crystal  symmetry  system  method  remark  result  lab value
LiPoO2Br  P21/m  (0 0 1) facet, 14.3 Å film  r²SCAN+D3(BJ)-ATM  -  surface energy σ 0.94 J/m²  -
A15 V3Al  -  substitutional Mo impurity at the Al site (Mo_Al), 25% Mo  PBEsol  -  density of electronic states g(E) within roughly 0.4 eV on either side of the Fermi level 1.195 states/eV per atom; net spin magnetization integrated over the cell 0.000 μB; largest single-site spin moment (m_max) 0.000 μB  -
MgHfBi  -  (100) surface slab, about 11 Å thick ({110} on the underlying tetragonal axes)  r2SCAN  -  workfunction 3.98 eV  -
Pb4S2SeTe  P-1  neutral Pb vacancy (V_Pb) (next to 3 S and 3 Se), 32-atom cell, from the pure elements  SevenNet-0 (machine-learned potential)  -  formation energy E_f 1.24 eV  -
RbKMgSnTe4  I222  -  r2SCAN  -  effective mass of electrons 0.42 m_e  -
CaCu2Al  R-3m  neutral H interstitial, 32-atom cell  r²SCAN+D3(BJ)-ATM  -  density of electronic states g(E) within roughly 0.4 eV on either side of the Fermi level 0.395 states/eV per atom  -
YPdAl5  P4/mmm  neutral H interstitial (H_i), 28-atom cell, from the pure elements  PET-OMAD-S (machine-learned potential)  -  formation energy E_f 0.14 eV  -
NiAs-type titanium monosulfide  -  substitutional Se impurity at the S site (Se_S), 1 in 18  r2SCAN  -  density of electronic states g(E) within roughly 0.4 eV on either side of the Fermi level 0.621 states/eV per atom  -
MgAg2GeS4  Pmn21  -  PBEsol  -  E_form -0.55 eV per atom  -
HfZrTa2Sn2  Fmm2  -  HSE06  -  cell volume per atom 20.9 Å³/atom  -
Cu3Al  P3m1  (11-20) facet, 5.3 Å film  HISS  doubtful: it includes the strain energy of another functional's geometry  surface energy σ 1.43 J/m²  -
MoCoGa  I4mm  -  PBEsol  -  cell volume per atom 12.8 Å³/atom  -
HfTa2MoC3  R3m  substitutional Ti impurity at the Ta site (Ti_Ta) (site 1 of 2), 1 in 8  HSE06  -  density of electronic states g(E) within roughly 0.4 eV on either side of the Fermi level 0.163 states/eV per atom  -
VNiGe  P21/m  (0 1 0) facet, 10.1 Å film  r²SCAN+rVV10  -  calculated energy gap 0.00 eV  -
Mg3Zn2Sn  P4/mmm  -  PBEsol  without LO-TO splitting  top zone-centre optical mode 237 cm-1  -
Ca3Cu2Al7  C2/m  (100) surface, 9.0 Å film  LDA  -  workfunction 3.63 eV  -
LaHf2Pd9  P4/mmm  substitutional Pt impurity at the Pd site (Pt_Pd) (site 1 of 4), 1 in 18  PET-OMAD-S (machine-learned potential)  -  ΔE_sub -0.09 eV  -
Mg2Hf2Ti  I4/mmm  substitutional Cu impurity at the Mg site (Cu_Mg), 1 in 10  HSE06  -  ΔE_sub 0.26 eV  -
Nb14WMn  P4/mmm  -  HSE06  -  density of electronic states g(E) within roughly 0.4 eV on either side of the Fermi level 1.014 states/eV per atom  -
H2MnOCl2  Pnma  -  PBEsol  -  cell volume per atom 15.4 Å³/atom  volume 16.02 Å³/atom (298 K, diffraction)
Rb2SrSn2Se4  C2/m  (0 1 0) facet, 8.4 Å film  HSE06  -  average distance from each atom to its closest neighbor 2.764 angstrom; film thickness t from the outermost nuclear positions 7.991 angstrom; shortest nearest-neighbor distance 2.525 angstrom  -
LaHfSbO6  P312  -  PBEsol  -  compression modulus 138 GPa  -
Sc2FeIn  P4/mmm  (110) surface, 9.0 Å film  TASK  doubtful  density of electronic states g(E) within roughly 0.2 eV on either side of the Fermi level 0.805 states/eV per atom  -
Cd2Hg2ZnS5  I-4m2  -  LDA  -  calculated largest eigenvalue gap in the neighborhood of the Fermi level 0.294 eV; calculated E_gap (HOMO-LUMO) 0.294 eV  -
Y3Pd3Ag2  P63/mcm  neutral Ag vacancy (V_Ag), 32-atom cell  MGGAC  -  density of electronic states g(E) within roughly 0.4 eV on either side of the Fermi level 0.585 states/eV per atom  -
In6NPSb4  Pmm2  -  HSE06  -  density of electronic states g(E) within roughly 0.4 eV on either side of the Fermi level 0.058 states/eV per atom  -
La14InAl  P4/mmm  neutral In-on-La antisite (site 3 of 5), 32-atom cell  r2SCAN  -  average outward relaxation of the first-neighbor shell around the defect -0.087 angstrom; maximum change in position of a host atom 0.164 angstrom  -
SrCa4Ag2  P21/m  -  PBEsol  -  calculated energy gap 0.00 eV  -
Ti8C5  R-3m  Zr substituting for Ti (4-fold site), 12.5% Zr  r2SCAN  -  density of electronic states g(E) within roughly 0.4 eV on either side of the Fermi level 0.480 states/eV per atom  -
Ba2Hg  I4/mmm  substitutional Au impurity at the Hg site (Au_Hg), 1 in 9  PBEsol  -  ΔE_sub -0.11 eV  -
BaYCo4P4  P4/mmm  (101) surface, 7.0 Å film  HISS  doubtful: it includes the strain energy of another functional's geometry  surface energy σ 1.18 J/m²  -
Ra2LuMoO6  Fm-3m  neutral Lu vacancy, 40-atom cell  SOGGA  -  density of electronic states g(E) within roughly 0.4 eV on either side of the Fermi level 0.137 states/eV per atom  -